DFT results

Compound	Symmetry	System	Method	Atomic volume [Å3/atom]	measured
AcNiSb	F-43m	-	DFT (r2SCAN)	26	-
PrEuTiO4	P2_1/c	-	r²SCAN+U	14	-
ZrO2	P42/nmc	no spin	r²SCAN+rVV10	11	ZrO2 (P42/nmc): volume = 11.13 Å³/atom (diffraction)
copper(III) fluoride (CuF3)	R-3	-	r²SCAN+rVV10	12	-
Ni3InIO8	R-3m	-	r²SCAN+U	14	-
Zn4CO	P-3m1	-	DFT (r2SCAN)	13	-
KTi22N22	P4/mmm	-	DFT (r2SCAN)	11	-
Mn3NiH	P-4m2	-	DFT (r2SCAN)	11	-
NiAlAsSe	Pmmn	-	r²SCAN+rVV10	21	-
K3RuNb2O6(BO3)2	Ima2	-	DFT (r2SCAN)	13	-
Ba2CuTe3	Pnma	-	DFT (r2SCAN)	35	-
FePtSi	Pnma	-	DFT (r2SCAN)	14	-
zirconium titanate (ZrTiO4)	C2/m	-	DFT (r2SCAN)	13	-
calcium silicon nitride (CaSiN2)	Cmce	-	DFT (r2SCAN)	13	CaSiN2 (Pbca): volume = 12.11 Å³/atom (150 K, diffraction)
WMo2N3	P63mc	-	DFT (r2SCAN)	10	-
KYMo3O8	R-3m	-	r²SCAN+rVV10	13	-
MnTcO4	Cmmm	-	DFT (r2SCAN)	10	-
TaVS6	P-1	-	DFT (r2SCAN)	19	-
BeSn2N2	P2_1	-	r²SCAN+rVV10	15	-
Ag2CuSbO4	P1	-	r²SCAN+rVV10	13	-
Mn6RuSn	P4/m	-	DFT (r2SCAN)	15	-
NiAlGe2	P-3m1	-	DFT (r2SCAN)	17	-
Mn3TeS2	Ibam	-	DFT (r2SCAN)	23	-
W3Ge2	P2_1/m	no spin	DFT (r2SCAN)	18	-